PBE+D4 predicts that layered perovskite cesium antimony bromide has a formation energy from the elements of -1.43 eV atom⁻¹. MACE-MPA-0 (machine-learned potential) predicts that Hf2 Nb1 Si8 Ti5 [#25] has a formation energy from the elements of -0.49 eV atom⁻¹. revPBE+D3(BJ) gives Be1 Cd2 Se1 Te2 [#156] a formation energy from the elements of -0.20 eV atom⁻¹. PET-OMat-S (machine-learned potential) predicts that Ga7Te10 [R32] has a formation energy from the elements of -0.34 eV atom⁻¹. When it is measured, the formation enthalpy is -958 kJ/mol (relying on a tabulated enthalpy of Ga₂Te₃, at 298 K, by the electromotive force method). SevenNet-0 (machine-learned potential) predicts that Al1 B1 N2 [#156] has a formation energy from the elements of -1.01 eV atom⁻¹. PET-OMat-S (machine-learned potential) predicts that A15 niobium-germanium has a formation energy from the elements of -0.29 eV atom⁻¹. PET-OMat-S+D3(BJ) (machine-learned potential) predicts that ordered Ta0.5Nb0.5P [#44] has a formation energy from the elements of -1.04 eV atom⁻¹. r2SCAN meta-GGA predicts that Ni1 O3 Zn2 [#8] (remark: not the ground state; doubtful: it includes the strain energy of another functional's geometry) has a formation energy from the elements of -1.37 eV atom⁻¹. PET-MAD-S 1.6 (machine-learned potential) gives C2 Si1 Ti1 [#156] a formation energy from the elements of -0.28 eV atom⁻¹. r2SCAN meta-GGA predicts that Co3 Lu1 P2 [#191] (remark: doubtful: it includes the strain energy of another functional's geometry) has a formation energy from the elements of -0.74 eV atom⁻¹. SevenNet-0 (machine-learned potential) gives Ag1 Al1 Cu1 Pt1 [#216] a formation energy from the elements of -0.34 eV atom⁻¹. DFT (PBEsol) predicts that a free-standing 2D crystal of Pt1 Se4 Ti1 has a formation energy from the elements of -0.65 eV atom⁻¹.